Calculated properties

In experiments on PtFe3 (Pm-3m), the ordered moment is 2.7 μB (for Fe). According to PBE, L12-ordered PtFe3 has a mean density of states in a window of roughly ±0.2 eV centred on E_F of 1.131 states/eV per atom, a spin polarization near E_F of -38.03 % and a maximum local spin moment of 2.556 Bohr magnetons.
At the PBEsol level, Ag3Pd3Fe2 in P4mm, #99 shows a mean density of states in a window of roughly ±0.2 eV centred on E_F of 1.294 states/eV per atom, a spin polarization near E_F of -75.97 % and a maximum local spin moment of 3.299 Bohr magnetons.